Calculated properties

Within DFT (r2SCAN), SrCu4As2 (strontium copper arsenide) (R-3m) is found to have a lattice constant a of 4.159 Å and a lattice constant c of 23.60 Å. As measured, it has a = 4.203, c = 23.452 Å (diffraction). Within DFT (PBEsol), the (100) facet of polar orthorhombic hafnia (Pca2_1) (10.4 Å thick) (remark: doubtful: a label or description may not fit the structure that was computed) is found to have a calculated band gap of 4.11 eV. As measured, bulk HfO2 (P21/c) has a band gap of 5.9 eV. Within SevenNet-l3i5 (machine-learned potential), HfSnS4 (hafnium tin sulfide) (I4_1/a) is found to have a formation energy of -0.82 eV per atom. Within DFT (PBE), the (100) surface of Pb4S2SeTe (C2/m) (14.1 Å film) is found to have an electron affinity of 4.11 eV. The (001) facet of indium(III) oxide (In2O3) (C2/c) (10.6 Å thick) was studied in DFT (LDA), where its calculated smallest direct gap equals 1.323 eV. Experimentally, bulk In2O3 (Ia-3) has a band gap of 2.89 eV. A neutral O vacancy (VO) (site 3 of 3) in BaPbTi2O6 (barium lead titanium oxide) (Imm2) (30-atom supercell) was studied in DFT (PBE), where its mean outward shift of the defect site's first shell of neighbours equals 0.088 Å and its largest shift of a host atom equals 0.140 Å. Within DFT (PBEsol), β-quartz germania (remark: doubtful: it includes the strain energy of another functional's geometry) is found to have a formation energy of -1.60 eV per atom. In experiments on GeO2 (phase not stated), the formation enthalpy is -580 kJ/mol, or -2.004 eV/atom (298 K). The (0001) facet of β-tin(IV) nitride (8.6 Å thick) was studied in DFT (r2SCAN), where its electron affinity equals 5.62 eV. A 2D sheet of In4Se2TeS was studied in PET-OMat-S (machine-learned potential) (remark: doubtful: the cell and its end members may not have kept one structure), where its energy of mixing from In2SeS and In2SeTe as such sheets equals -3.745 meV/atom. Within DFT (PBE), Ga5AlN6 (R3) is found to have an elastic constant C13 of 82.71 GPa, an elastic constant C33 of 361.0 GPa, an elastic constant C44 of 91.74 GPa, a Poisson's ratio (Hill average) of 0.248 and a Vickers hardness (empirical estimate) of 16.08 GPa. Within HSE06@PBE, a sheet of In2TeS is found to have a calculated band gap of 2.04 eV. Within WC, Zn replacing Li (ZnLi) in lithium fluoride (LiF) (Fm-3m) (1/27 substitution) (remark: doubtful: a missing or small moment may come from starting with too little spin, or none) is found to have a net spin moment of the cell of 0.000 μB and a largest spin moment on one atom of 0.000 μB.